1. SnTiCu2O6 [R3, rhombohedral]: PBE (remark: doubtful) mean atomic volume 11.2 Å^3/atom
2. wurtzite copper(I) chloride: revPBE mean atomic volume 21.7 Å^3/atom; vs experiment: volume = 21.25 Å³/atom (diffraction)